Calculated properties

At the HSE level, triclinic Na<sub>3</sub>Ni<sub>2</sub>SnO<sub>6</sub> (P-1) shows a theoretical minimum direct energy gap of 2.11 eV and a theoretical band-gap energy (incl. SOC) of 2.05 eV. According to r2SCAN+rVV10, monoclinic K<sub>3</sub>AgPu<sub>2</sub>S<sub>6</sub> (C2/m) has a theoretical minimum direct energy gap of 0.49 eV and a theoretical band-gap energy (incl. SOC) of 0.42 eV. According to HSE, orthorhombic SrAgScTe<sub>2</sub>Se (Cmcm) has a theoretical minimum direct energy gap of 1.55 eV, a theoretical band-gap energy (incl. SOC) of 1.07 eV and a theoretical direct gap E<sub>g</sub>,dir with spin-orbit coupling included of 1.36 eV. According to r²SCAN, monoclinic CsRb<sub>2</sub>YF<sub>6</sub> (C2/m) has a theoretical minimum direct energy gap of 6.88 eV. At the HSE level, Li3Ge3P7 (P21/m) shows a theoretical minimum direct energy gap of 1.47 eV and a theoretical band-gap energy (incl. SOC) of 1.32 eV. At the HSE level, orthorhombic Na<sub>2</sub>Mg<sub>2</sub>FeH<sub>8</sub> (Pbam) shows a theoretical minimum direct energy gap of 4.03 eV and a theoretical band-gap energy (incl. SOC) of 4.02 eV. At the HSE level, Mg2VN3 (C2/c) shows a theoretical minimum direct energy gap of 1.79 eV and a theoretical band-gap energy (incl. SOC) of 1.39 eV. At the HSE level, dolomite-type MgSn(BO<sub>3</sub>)<sub>2</sub> shows a theoretical minimum direct energy gap of 5.93 eV, a theoretical band-gap energy (incl. SOC) of 5.84 eV and a theoretical direct gap E<sub>g</sub>,dir with spin-orbit coupling included of 5.93 eV. According to HSE, Cs2Co2PaO6 (P21/m) has a theoretical minimum direct energy gap of 2.89 eV and a theoretical band-gap energy (incl. SOC) of 2.38 eV. At the r2SCAN+rVV10 level, cubic Cs<sub>2</sub>NaCmCl<sub>6</sub> (Fm-3m) shows a theoretical minimum direct energy gap of 4.66 eV. At the HSE level, CaYAsS (R3m) shows a theoretical minimum direct energy gap of 1.80 eV and a theoretical band-gap energy (incl. SOC) of 0.91 eV. According to r2SCAN+rVV10, monoclinic Tl<sub>2</sub>SeBr<sub>6</sub> (P2<sub>1</sub>/c) has a theoretical minimum direct energy gap of 2.06 eV and a theoretical band-gap energy (incl. SOC) of 1.75 eV. At the r2SCAN+rVV10 level, K4TlBr5 (I4/m) shows a theoretical minimum direct energy gap of 4.10 eV and a theoretical band-gap energy (incl. SOC) of 3.60 eV. According to HSE, Ca3Cu3(AsO4)4 (C2) has a theoretical minimum direct energy gap of 3.92 eV. According to r²SCAN, orthorhombic NaLiCuF<sub>4</sub> (Imma) has a theoretical minimum direct energy gap of 0.99 eV. At the HSE level, trigonal Bi<sub>4</sub>SnSe<sub>7</sub> (P-3m1) shows a theoretical minimum direct energy gap of 0.74 eV, a theoretical band-gap energy (incl. SOC) of 0.12 eV and a theoretical direct gap E<sub>g</sub>,dir with spin-orbit coupling included of 0.12 eV. At the HSE level, triclinic Cu<sub>2</sub>PdO<sub>4</sub> (P-1) shows a theoretical minimum direct energy gap of 1.56 eV. According to HSE, monoclinic Ca<sub>2</sub>Fe<sub>2</sub>Ge<sub>2</sub>C (C2/m) has a theoretical minimum direct energy gap of 0.61 eV. At the HSE level, monoclinic Cu<sub>2</sub>HfTe<sub>2</sub>S (C2/m) shows a theoretical minimum direct energy gap of 0.75 eV, a theoretical band-gap energy (incl. SOC) of 0.31 eV and a theoretical direct gap E<sub>g</sub>,dir with spin-orbit coupling included of 0.67 eV. At the HSE level, tetragonal SbBO<sub>4</sub> (I4<sub>1</sub>/amd) shows a theoretical minimum direct energy gap of 3.56 eV, a theoretical band-gap energy (incl. SOC) of 3.53 eV and a theoretical direct gap E<sub>g</sub>,dir with spin-orbit coupling included of 3.57 eV. According to HSE, triclinic C<sub>13</sub>H<sub>14</sub>N<sub>6</sub>O<sub>2</sub> (P-1) has a theoretical minimum direct energy gap of 4.08 eV and a theoretical band-gap energy (incl. SOC) of 3.97 eV. At the GW (G0W0@r2SCAN) level, orthorhombic Si<sub>2</sub>(CN<sub>2</sub>)N<sub>2</sub> (Aea2) shows a theoretical minimum direct energy gap of 7.20 eV, a Z(VBM) of 0.80 and a quasiparticle residue at the bottom of the conduction band of 0.83. According to HSE, tetragonal Rb<sub>2</sub>NaCeF<sub>6</sub> (I4/m) has a theoretical minimum direct energy gap of 4.06 eV. According to HSE, tetragonal Li<sub>2</sub>RaP<sub>2</sub> (I4/mmm) has a theoretical minimum direct energy gap of 0.97 eV, a theoretical band-gap energy (incl. SOC) of 0.91 eV and a theoretical direct gap E<sub>g</sub>,dir with spin-orbit coupling included of 0.95 eV. According to HSE, Na3Bi (P-3c1) has a theoretical minimum direct energy gap of 0.23 eV and a theoretical band-gap energy (incl. SOC) of 0.00 eV. Experimentally, Na3Bi (P63/mmc) has a band gap of 0.36 eV (film, 1 layer, 5 K, scanning tunnelling spectroscopy). Experimentally, Na3Bi (bilayer (two triple layers), (001) oriented, P63/mmc) has a band gap of 0.41 eV (few layers, film, 2 layers, 5 K, scanning tunnelling spectroscopy). According to r²SCAN, monoclinic Rb<sub>4</sub>K<sub>2</sub>In<sub>2</sub>O<sub>5</sub> (C2/m) has a theoretical minimum direct energy gap of 2.05 eV. According to HSE, olivine-type sodium tetrachlorozincate has a theoretical minimum direct energy gap of 6.14 eV and a theoretical band-gap energy (incl. SOC) of 6.11 eV. According to GW (G0W0@r2SCAN), CuAu-type InGaAs<sub>2</sub> has a theoretical minimum direct energy gap of 0.70 eV, a Z(VBM) of 0.74, a quasiparticle residue at the bottom of the conduction band of 0.76, a theoretical band-gap energy (incl. SOC) of 0.60 eV and a theoretical direct gap E<sub>g</sub>,dir with spin-orbit coupling included of 0.60 eV. In the lab, Ga0.5In0.5As (alloy) shows a band gap of 0.8 eV (polycrystal, 100 K, direct, n = 5e16 to 2.5e18 cm-3, photoconductivity). In the lab, Ga0.5In0.5As (alloy, F-43m) shows a band gap of 0.72 eV (polycrystal, 300 K, direct, n = 5e16 to 2.5e18 cm-3, photoconductivity). According to HSE, Na2AgICl6 (P1) has a theoretical minimum direct energy gap of 1.82 eV, a theoretical band-gap energy (incl. SOC) of 1.73 eV and a theoretical direct gap E<sub>g</sub>,dir with spin-orbit coupling included of 1.75 eV. At the HSE level, tetragonal Sr<sub>4</sub>Zr<sub>3</sub>O<sub>10</sub> (I4/mmm) shows a theoretical minimum direct energy gap of 5.09 eV and a theoretical band-gap energy (incl. SOC) of 4.78 eV. At the HSE level, monoclinic NdCuSe<sub>2</sub> (P2<sub>1</sub>/c) (remark: 4f levels left out) shows a theoretical minimum direct energy gap of 1.61 eV. According to r2SCAN+rVV10, C10H14Br2ClN (P-1) has a theoretical minimum direct energy gap of 4.05 eV.